AuScCl4 in C2/m, at 1.5 gigapascals; GLLB-SC; theoretical lowest direct bandgap: 2.971 eV
rock-salt LiBr in Fm-3m; PBE+D3; theoretical lowest direct bandgap: 5.099 eV; vs expt.: optical gap 7.2 eV (lowest absorption peak)
ScY2Al2N5 in R3m; optB88-vdW; theoretical lowest direct bandgap: 2.534 eV
K2AgSbBr6 in Fm-3m, at 3 GPa; GLLB-SC; theoretical lowest direct bandgap: 2.478 eV
zinc pyroarsenate in C2/m, +1% biaxial strain parallel to (100); DFT-PBE; theoretical lowest direct bandgap: 2.040 eV
ZrMoO5 in Pm; PBE0@PBE; theoretical lowest direct bandgap: 3.406 eV
HfSnSe2S2, freestanding sheet, -1.6% in-plane uniaxial strain perpendicular to the shortest lattice vector; DFT-HSE06; theoretical lowest direct bandgap: 1.096 eV
SnMoS3Se in P3m1; r2SCAN+D3(BJ) (remark: doubtful: the gap is so narrow that the bands may be crossed or inverted); theoretical lowest direct bandgap: 1.205 eV